Simulation summary

NbPd (space group Pmma) was studied in PBEsol, where its density of states within about 0.2 eV of the Fermi energy equals 0.932 states/eV per atom, its mean Fermi speed equals 3.778 10⁵ m/s, its polycrystalline shear modulus in the Voigt-Reuss-Hill approximation equals 69.39 GPa, its Young's modulus E in the Hill approximation equals 187.8 GPa, its Poisson's ratio (Voigt–Reuss–Hill average) equals 0.353 and its aggregate compressional wave velocity V_P equals 5.399 km/s.
ordered Sc0.25In0.5Al0.25N (space group No. 82) was studied in PBEsol, where its calculated band gap equals 1.67 eV.
Ti2Pd3 (space group No. 12) was studied in PET-OMat-S (machine-learned potential), where its highest Gamma-point phonon wavenumber of the calculated cell equals 235.2 cm⁻¹.
Within r2SCAN, ZrTiSn (space group No. 129) is found to have a ρλ product along [001] of 51.84 10⁻¹⁶ Ω m².
Within PBEsol, Ag2ZnSe4 (space group No. 88) (remark: without LO-TO splitting) is found to have a highest Γ-point phonon frequency of 238 cm⁻¹.
GaO (space group No. 71) ((001)-plane biaxial strain: +1.5%) was studied in DD-PBE0, where its calculated direct band gap equals 3.186 eV.
In2GaAsSb2 (space group No. 8) was studied in PBEsol (remark: without LO-TO splitting), where its highest Γ-point phonon frequency equals 164 cm⁻¹.
3C-BaOsO3 (under an applied pressure of 16 GPa) was studied in r2SCAN, where its lowest zone-center optical phonon frequency (negative if imaginary) equals 145.0 cm⁻¹.
LaPtBi2 (space group P4/nmm) was studied in r2SCAN (remark: without LO-TO splitting), where its highest Γ-point phonon frequency equals 123 cm⁻¹.
Within PBEsol, SrMgTl2Cl6 (space group No. 148) is found to have a harmonic average of the effective mass of holes over crystal directions of 2.465 m_e, a polycrystalline shear modulus in the Voigt-Reuss-Hill approximation of 8.57 GPa, a Young's modulus E in the Hill approximation of 23.10 GPa, an elastic tensor component C11 of 43.41 GPa and an elastic tensor component C12 of 25.73 GPa.
Within PBEsol, chalcopyrite CuGaSe2 ((100)-plane biaxial strain: +1%) is found to have a lowest zone-center optical phonon frequency (negative if imaginary) of 64.38 cm⁻¹.
Measurements on unstrained VS2 (P-3m1) find a highest zone-centre phonon of 390 cm⁻¹ (powder, 5 K, far-infrared absorption in a CsI pellet). 1T-VS2 (shear strain of +1.12% between the [11-20] and [0001] directions) was studied in HSE06+D3(BJ) (remark: without LO-TO splitting), where its highest Γ-point phonon frequency equals 443 cm⁻¹.
Within PET-OMat-S (machine-learned potential), CdSnO3 (space group R3c) is found to have a lowest zone-center optical phonon frequency (negative if imaginary) of 102.8 cm⁻¹, an orientation-averaged phonon thermal conductivity at room temperature of 6.420 W/(m·K), a lattice contribution to the thermal conductivity normal to the c axis at room temperature of 6.453 W/(m·K), a lattice thermal conductivity κ_L along c at room temperature of 6.353 W/(m·K) and a Tr(κ_L)/3 at room temperature with zero isotopic mass variance of 6.484 W/(m·K).
Co3Cu (space group I4/mmm) was studied in HSE06 (remark: without LO-TO splitting), where its highest Γ-point phonon frequency equals 257 cm⁻¹.
Cu5Ag (space group F-43m) was studied in r2SCAN, where its crystal density equals 9.167 g/cm^3, its mean nearest-neighbor separation equals 2.522 Å, its lattice parameter a equals 6.756 Å and its ⟨d⟩ from the Ag site to its 16 NNs equals 2.833 Å.
Pb3SnSe3Te (space group R3m) was studied in r2SCAN, where its harmonic average of the effective mass of holes over crystal directions equals 0.126 m_e.